LaPtAs [No. 194]; SevenNet-0 (machine-learned potential); formation enthalpy -1.32 eV per atom
thortveitite-type scandium pyrogermanate, under biaxial strain of +1.5% in the (100) plane; PBEsol; cell volume per atom 12.6 Å^3/atom
chalcopyrite zinc germanium phosphide [No. 122]; GAM; cell volume per atom 20.5 Å^3/atom [observed: volume = 20.05 Å³/atom (diffraction)]
yttrium monoxide [No. 194]; HSE06; theoretical band gap 0.00 eV
SnPtSe₄ [No. 74]; PBEsol (remark: without LO-TO splitting); top zone-centre optical mode 230 cm-1
ordered Si₀.₃Ge₀.₇ [No. 160], under biaxial strain of +1% in the (0001) plane; GAM; E(ε) − E(0) 1.900 meV/atom; mean in-plane stress (negative in compression) 1.605 GPa
V₄Nb₃ [No. 139]; r2SCAN; N(E) within ~0.2 eV of E_F 1.610 states/eV per atom
KMgBN₂ [No. 119]; HSE06; theoretical minimum direct band gap 2.442 eV
cubic cesium cadmium chloride [No. 221]; PET-OMAD-S (machine-learned potential); G_H 16.30 GPa; polycrystalline Young's modulus (Hill) 42.04 GPa; c11 63.18 GPa; c12 18.31 GPa; c44 13.14 GPa; Poisson's ratio ν_H in the Hill approximation 0.289
LiCo₂GaS₄ [No. 121]; PBEsol+SOC; theoretical band gap 0.43 eV
D022 tantalum trialuminide, +2% biaxial (001) strain at constant perpendicular cell length; r2SCAN; minimum optical phonon frequency ω_min at the Γ point (imaginary modes negative) 157.4 cm-1
B19 WIr, under biaxial strain of -2.25% in the (010) plane; SevenNet-0 (machine-learned potential); cell volume per atom 15.0 Å^3/atom [observed: unstrained WIr (Pmma): volume = 14.78 Å³/atom (diffraction)]
CaSnSe₂ [No. 166]; PBEsol; harmonic mean of the directional hole effective masses 0.246 m_e
AuCu₂SbS₄ [No. 121], uniaxial strain ε = +1% along [001]; PBEsol+D3(BJ); N(E) within ~0.2 eV of E_F 0.158 states/eV per atom
CaZn₂P [No. 8]; PBEsol; cell volume per atom 19.7 Å^3/atom
ordered In₀.₂₅Al₀.₇₅P₀.₇₅As₀.₂₅ [No. 6], constrained to the GaAl₃P₃As lattice; LDA; theoretical band gap 1.26 eV
HfNbAg [No. 129]; MACE-MPA-0 (machine-learned potential); formation enthalpy -0.09 eV per atom
Cs₂ThBr₆ [No. 164]; r2SCAN (remark: doubtful: two programs disagree under PBEsol); signed birefringence (n_ε − n_ω) -0.027
ordered ScSe₀.₅S₀.₅ [No. 194]; optB88-vdW; formation enthalpy -1.97 eV per atom
Ti4PN2S [P-6m2]; MACE-MPA-0 (machine-learned potential); formation enthalpy -1.51 eV per atom
Ba₂AgCuS₄ [No. 12], constrained to the Sr₂AgCuS₄ lattice; HSE06; theoretical minimum direct band gap 1.114 eV
NbVCl6 [I4/mmm]; PBEsol (remark: not the ground state; doubtful); largest atomic spin magnetic moment 2.030 μ_B
MgZnIn4O8 [R3m]; PET-MAD-S 1.6 (machine-learned potential); G_H 59.58 GPa; polycrystalline Young's modulus (Hill) 158.5 GPa; c11 256.3 GPa; c12 121.5 GPa; c13 104.6 GPa; c33 232.3 GPa
HfRhP [No. 189]; PBEsol; cell volume per atom 14.8 Å^3/atom
Y₂S₂Se [No. 71]; AM05 (remark: doubtful: it includes the strain energy of another functional's geometry); formation enthalpy -1.99 eV per atom
Ti₂Pd [No. 69]; LDA (VWN); N(E) within ~0.4 eV of E_F 0.808 states/eV per atom
BaIrNiCu [R3m], +1.6% biaxial strain in the (0001) plane; PBEsol; minimum optical phonon frequency ω_min at the Γ point (imaginary modes negative) 46.02 cm-1
PbCd5Te5S [R3]; PET-OMAD-S (machine-learned potential); bulk modulus B_0 36 GPa
LaCo₂BGe [No. 107]; HSE06 (remark: doubtful: it includes the strain energy of another functional's geometry); formation enthalpy -0.27 eV per atom
Pt₂CdGa [No. 123]; WC; formation enthalpy -0.50 eV per atom
SrAs3 [C2/m]; r2SCAN; formation enthalpy -0.74 eV per atom
ordered Mg₀.₂₅Zn₀.₇₅S₀.₅Se₀.₅ [No. 156]; HSE06; theoretical minimum direct band gap 2.766 eV